First-principles data

* magnesium cadmium beryllium oxide (MgCd₂₄Be₇O₃₂) in Cm: HSE06 E_form -1.42 eV/atom
* zirconium carbide (Zr₅C₄) in P1̄, (011) facet: r²SCAN workfunction 2.72 eV
* intermetallic Ca₃Pt₄Al₇ in I4/mmm: r²SCAN net magnetic moment μ 0.00 Bohr magnetons per atom
* yttrium molybdenum oxide (Y₄Mo₄O₁₁) in Pbam: r2SCAN+U net magnetic moment μ 0.00 Bohr magnetons per atom
* B₂Li₃O₆Sc in P2₁/c: HSE06 calculated direct gap E_g^dir 6.75 eV
* magnesium cadmium zinc oxide (MgCdZn₂O₄) in Pm, neutral vacant O site, under oxygen-rich conditions: r²SCAN formation energy E_f 2.73 eV
* Ag₃AsSe₄ in Pmn2₁: r²SCAN net magnetic moment μ 0.00 Bohr magnetons per atom
* beta-BeLi₂O₄Si: r2SCAN+rVV10 V/N 8.7 Å^3/atom [experiment: volume = 8.88 Å³/atom (diffraction)]
* Cu₂MgSeSiTe₃ in Cm: r2SCAN+rVV10 net magnetic moment μ 0.00 Bohr magnetons per atom
* hafnium palladium arsenide (Hf₃Pd₄As₄) in Immm: r²SCAN volumetric mass density 11.07 g/cm3, signed distance to the hull of all other phases (positive above) 159 meV atom⁻¹, cohesive energy E_c 4.96 eV/atom, D(E_F) 0.29 per eV per atom
* HfNi5 in F-43m: r²SCAN minimum anti-site pair energy 2.02 eV
* As₂Se₅ in P1̄: r²SCAN V/N 32.4 Å^3/atom